{"formula": "AlGaN5Sc3", "sg": "R3m, No. 160", "xc": "MACE-MPA-0 (machine-learned potential)", "lowest optical phonon frequency at Γ (imaginary shown as negative) [cm-1]": 95.52}
{"formula": "CClLaN2", "sg": "P21/m, No. 11", "case": "+4.5% biaxial strain parallel to (001)", "xc": "DFT-PBEsol", "lattice constant a [angstrom]": 5.547, "b-axis lattice constant [angstrom]": 4.164, "c-axis length [angstrom]": 7.207, "D_calc [g/cc]": 4.350, "mean nearest-neighbour (NN) spacing [angstrom]": 1.847, "d_min(La–first shell) [angstrom]": 2.520, "observed": "CClLaN2 (P21/m): a = 5.33, b = 4.03, c = 7.545 Å (single crystal, 293 K, single-crystal X-ray diffraction, on the paper's own axes)"}
{"formula": "CoIrRu", "sg": "I4mm, No. 107", "xc": "DFT-PBE", "density of states within about 0.2 eV of the Fermi energy [states/eV per atom]": 1.239, "Fermi velocity averaged over the Fermi surface [10⁵ m/s]": 4.023, "spin polarization near the Fermi level [%]": -0.55, "largest single-site spin moment (m_max) [μ_B]": 0.927}
{"formula": "Hf2N6VZr3", "sg": "P3m1, No. 156", "xc": "DFT-PBE", "average volume per atom [A^3/atom]": 11.4}
{"formula": "B2CoNi", "sg": "Pmn21, No. 31", "xc": "PET-OMat-S (machine-learned potential)", "lowest optical phonon frequency at Γ (imaginary shown as negative) [cm-1]": 187.1}
{"formula": "monoclinic titanium(II) oxide", "case": "-3% biaxial strain parallel to (001)", "xc": "PET-MAD-S 1.6 (machine-learned potential)", "average volume per atom [A^3/atom]": 10.2, "observed": "unstrained TiO (C2/m): volume = 10.80 Å³/atom (diffraction)"}
{"formula": "tungsten(IV) sulfide", "sg": "P-3m1, No. 164", "xc": "PBE+D3(BJ)", "bulk modulus B_0 [GPa]": 58, "observed": "WS2 (P63/mmc): bulk modulus = 61 GPa"}
{"formula": "PbHgS2", "sg": "R-3m", "xc": "DFT-PBE", "D_calc [g/cc]": 8.103, "mean nearest-neighbour (NN) spacing [angstrom]": 2.858, "lattice constant a [angstrom]": 4.116, "c-axis length [angstrom]": 19.77, "average distance from the Hg site to its 6 nearest neighbors [angstrom]": 2.822}
{"formula": "rock-salt zirconium(III) nitride", "xc": "PW91", "remark": "doubtful", "N(E_F) [states/eV per atom]": 0.348, "Fermi velocity averaged over the Fermi surface [10⁵ m/s]": 9.961}
{"formula": "CN2NbW2", "sg": "Cm, No. 8", "xc": "rev-vdW-DF2", "average volume per atom [A^3/atom]": 10.5}
{"formula": "B4N3P", "sg": "Cm, No. 8", "case": "(001) biaxial strain, ε_∥ = +1.5%, ε_⊥ = 0", "xc": "GFN1-xTB (tight binding)", "direction-averaged hole mass m_h (harmonic mean) [m₀]": 0.552, "elastic strain energy [meV per atom]": 7.307, "⟨σ_∥⟩ (tension positive) [GPa]": 10.21}
{"formula": "AlGa5N6", "sg": "Amm2, No. 38", "case": "pressurized to 1 GPa", "xc": "PBE0@PBE", "computed direct band gap [eV]": 3.255}
{"formula": "Al4SSe3", "sg": "P3m1, No. 156", "xc": "optB88-vdW", "electron effective mass [m₀]": 0.50}
{"formula": "wurtzite ZnSe", "sg": "P63mc", "xc": "HSE06@PBE", "computed direct band gap [eV]": 2.431, "observed": "band gap = 2.8 eV (wurtzite, 0 K, direct)"}
{"formula": "galena (lead sulphide)", "sg": "Fm-3m, No. 225", "xc": "optB88-vdW", "bulk modulus B_0 [GPa]": 57, "observed": "bulk modulus = 62.2 GPa (300 K)"}
{"formula": "elemental potassium", "sg": "Im-3m, No. 229", "xc": "DFT-PBE", "D_calc [g/cc]": 0.882, "observed": "density = 870 kg/m³ (bcc, 293 K)"}